When NaBa2H5 (space group I4mm) is calculated with r2SCAN, the formation energy per atom is -0.5 eV atom⁻¹. When PbThI6 (space group P-31c) is calculated with r2SCAN, the formation energy per atom is -1.2 eV atom⁻¹. In the lab, B (amorphous) shows a formation enthalpy of 3.77 kJ/mol (298 K). When α-rhombohedral B is calculated with r2SCAN, the formation energy per atom is 0.0 eV atom⁻¹. We ran r2SCAN on Ca3(CN2)S2 (space group P-3m1) and found that its formation energy per atom is -1.7 eV atom⁻¹. We ran r2SCAN on MgTiW3N6 (space group P-31m) and found that its formation energy per atom is -1.0 eV atom⁻¹. When KAuSn3 (space group I4mm) is calculated with PBE, the formation energy per atom is -0.3 eV atom⁻¹. When NiTh2N3 (space group Immm) is calculated with r2SCAN, the formation energy per atom is -1.4 eV atom⁻¹. When PrRh2B2 (space group Fddd) is calculated with r2SCAN, the formation energy per atom is -0.7 eV atom⁻¹. We ran r²SCAN+rVV10 on CsCaPO4 (space group R3) and found that its formation energy per atom is -2.8 eV atom⁻¹. We ran r2SCAN on MgSiF6 (space group R-3) and found that its formation energy per atom is -3.6 eV atom⁻¹. When Er2ScNi2 (space group P4/mbm) is calculated with r2SCAN, the formation energy per atom is -0.3 eV atom⁻¹. When Na2CaCl4 (space group Imma) is calculated with r²SCAN+rVV10, the formation energy per atom is -2.4 eV atom⁻¹. When HfNi2Si2 (space group I4/mmm) is calculated with r2SCAN, the formation energy per atom is -0.8 eV atom⁻¹. Experiment gives VO(PO4) (phase not stated) a formation enthalpy of -1658.5 kJ/mol (298 K). When β-VO(PO4) is calculated with r²SCAN+rVV10, the formation energy per atom is -2.5 eV atom⁻¹. We ran r2SCAN on LaMgGa (space group P-62m) and found that its formation energy per atom is -0.6 eV atom⁻¹. When NiPt2Zn (space group P4/mmm) is calculated with r2SCAN, the formation energy per atom is -0.4 eV atom⁻¹. We ran r²SCAN+rVV10 on CaNi2As2 (space group I4/mmm) and found that its formation energy per atom is -0.7 eV atom⁻¹. In the lab, AlO(OH) (Cmc21) shows a formation enthalpy of -995.3 kJ/mol (powder, high-temperature oxide-melt calorimetry). We ran r²SCAN+rVV10 on AlO(OH) (space group Cmc21) and found that its formation energy per atom is -2.5 eV atom⁻¹. Measurements on Al2O3 (R-3c) find a formation enthalpy of -1675.7 kJ/mol (rhombohedral, 298 K). We ran r2SCAN on α-Al2O3 (space group R-3c) and found that its formation energy per atom is -3.3 eV atom⁻¹. When Ba2Cu2ThTe5 (space group C2/m) is calculated with r²SCAN+rVV10, the formation energy per atom is -1.3 eV atom⁻¹. We ran r2SCAN on Ti3Pt5 (space group Ibam) and found that its formation energy per atom is -1.0 eV atom⁻¹. We ran HSE06 on PbInI3 (space group Cmcm) and found that its formation energy per atom is -0.6 eV atom⁻¹. When TaS2Cl2 (space group P-1) is calculated with r²SCAN+rVV10, the formation energy per atom is -1.2 eV atom⁻¹. We ran r²SCAN+rVV10 on YAgPo2 (space group P-421m) and found that its formation energy per atom is -0.8 eV atom⁻¹. When Dy-124 (Ba2DyCu4O8) is calculated with r2SCAN, the formation energy per atom is -1.9 eV atom⁻¹. When YRh4B4 (space group P42/nmc) is calculated with r2SCAN, the formation energy per atom is -0.6 eV atom⁻¹. When PdHf2S6 (space group P-3m1) is calculated with r2SCAN, the formation energy per atom is -1.3 eV atom⁻¹. We ran r2SCAN on BaLaF5 (space group R-3m) and found that its formation energy per atom is -4.3 eV atom⁻¹. When CeOs2RhB2 (space group Cmmm) is calculated with r2SCAN, the formation energy per atom is -0.5 eV atom⁻¹. We ran PBE on Pt2Ag (space group Fd-3m) and found that its formation energy per atom is 0.0 eV atom⁻¹. Experimentally, Pb3(AsO4)2 (phase not stated) has a formation enthalpy of -1.4193 eV/atom (single crystal, 298.15 K). We ran r2SCAN on Pb3(AsO4)2 (space group R-3m) and found that its formation energy per atom is -1.4 eV atom⁻¹. We ran r2SCAN on thiogallate-type CdAl2Se4 and found that its formation energy per atom is -1.0 eV atom⁻¹.